- EuPd<sub>2</sub>Si<sub>2</sub> in I4/mmm: r²SCAN0 cell length a 4.256 Å, cell parameter along the c axis 9.882 Å [lab value: a = 4.24, c = 9.863 Å (300 K, powder X-ray diffraction)]
- bixbyite In<sub>2</sub>O<sub>3</sub> in Ia-3, on the r2SCAN structure: r²SCAN with spin-orbit coupling, by independent particles and with the shift to HSE06's gap high-frequency dielectric constant ε<sub>∞</sub> 3.96 [lab value: electronic permittivity = 3.95]
- periclase (MgO): vdW-DF-cx K<sub>0</sub> 153 GPa [lab value: bulk modulus = 160.3 GPa (isothermal)]
- grossite CaAl<sub>4</sub>O<sub>7</sub>: HSE06 computed direct gap E<sub>g</sub>^dir 5.82 eV
- In<sub>4</sub>Te<sub>3</sub> in Pnnm: revPBE cell volume per atom 35.6 Å³ per atom [lab value: volume = 31.62 Å³/atom (diffraction)]
- Ta in Im-3m: SCAN longitudinal sound velocity 4.04 km s⁻¹, transverse elastic wave velocity 1.79 km s⁻¹, Debye temperature 231 K [lab value: longitudinal speed of sound = 4159 m/s (293 K), transverse speed of sound = 2.03 km/s, Debye temperature = 240 K (low-temperature value)]
- Li2B4O7 in I41cd: HSE06 isotropic shear modulus 44.6 GPa, Young's modulus of a randomly oriented polycrystal 99.1 GPa, Poisson's ratio of a randomly oriented polycrystal 0.110, elastic stiffness c11 130 GPa, elastic stiffness c12 7.5 GPa, elastic stiffness c13 26.1 GPa [lab value: C11 = 130.9 GPa (tetragonal), C12 = 1.5 GPa (tetragonal), C13 = 29.7 GPa (single crystal, 298 K)]
- Cs<sub>2</sub>Hg<sub>3</sub>S<sub>4</sub> in Ibam: r²SCAN+D4 cell length a 6.294 Å, b 11.697 Å, cell parameter along the c axis 14.459 Å [lab value: a = 6.278, b = 11.601, c = 14.431 Å (293 K, diffraction, on the paper's own axes)]
- D88 Ti<sub>5</sub>Si<sub>3</sub>: vdW-DF-cx cell length a 7.424 Å, cell parameter along the c axis 5.079 Å [lab value: a = 7.452, c = 5.142 Å]
- rhombohedral CsGeBr<sub>3</sub>: LDA cell volume per atom 31.2 Å³ per atom
- Na2Ta4O11 in R-3c, on the r2SCAN structure: HISS computed direct gap E<sub>g</sub>^dir 5.99 eV [lab value: smallest direct gap = 4.5 eV (powder, UV-vis diffuse reflectance)]
- LiI in Fm-3m: SCAN elastic stiffness c33 38.2 GPa, elastic stiffness c44 14.6 GPa, elastic stiffness c66 14.6 GPa [lab value: C44 = 13.5 GPa (rock salt, single crystal)]
- iron pyrite (FeS<sub>2</sub>), on the r2SCAN+rVV10 structure: r2SCAN high-frequency dielectric constant ε<sub>∞</sub> 15.1 [lab value: electronic permittivity = 21.32 (infrared reflectivity oscillator fit)]
- β-GeS<sub>2</sub> in P2<sub>1</sub>/c: r2SCAN cell volume per atom 27.9 Å³ per atom [lab value: volume = 25.78 Å³/atom (diffraction)]
- NdTe2 in P4/nmm: MS2 cell length a 4.443 Å, cell parameter along the c axis 9.088 Å [lab value: a = 4.413, c = 9.026 Å (diffraction)]
- rutile GeO<sub>2</sub> in P4<sub>2</sub>/mnm: HSEsol computed E<sub>gap</sub> 4.04 eV [lab value: optical gap = 5.35 eV (rutile, direct-allowed transition)]
- full-Heusler Mn<sub>2</sub>VAl: PBE0 net magnetization 1.20 μB/atom [lab value: saturation moment per atom = 0.455 μB (L2_1)]
- CuHg(SeO<sub>3</sub>)<sub>2</sub> in P2<sub>1</sub>/c: r2SCAN Cu spin moment 0.68 μB
- NaCl-type SnTe: PBEsol Γ-point TO mode frequency 33.3 cm^-1 [lab value: zone-centre TO phonon = 3.2 meV, or 25.8 cm⁻¹ (rock salt, 4 K)]
- HgCr<sub>2</sub>S<sub>4</sub> in Fd-3m: r2SCAN (remark: the highest of several; with HSE06's ε∞) LO phonon frequency at Γ 376 cm^-1
- δ3-MoN: r²SCAN0 enthalpy of formation -0.45 eV atom⁻¹ [lab value: MoN (phase not stated): formation enthalpy = -70 kJ/mol]
- Cs<sub>4</sub>Ge(P<sub>2</sub>Se<sub>6</sub>)<sub>2</sub> in Pca2<sub>1</sub>: BLYP (remark: it relaxed far from the starting structure) computed E<sub>gap</sub> 1.38 eV [lab value: Cs4Ge(P2Se6)2 (orthorhombic): band gap = 2.0 eV]
- MoOCl<sub>2</sub> in C2/m: r2SCAN Mo spin moment 0.58 μB
- alpha-MoSi<sub>2</sub> in I4/mmm: MS2 cell volume per atom 13.3 Å³ per atom [lab value: volume = 13.42 Å³/atom (diffraction)]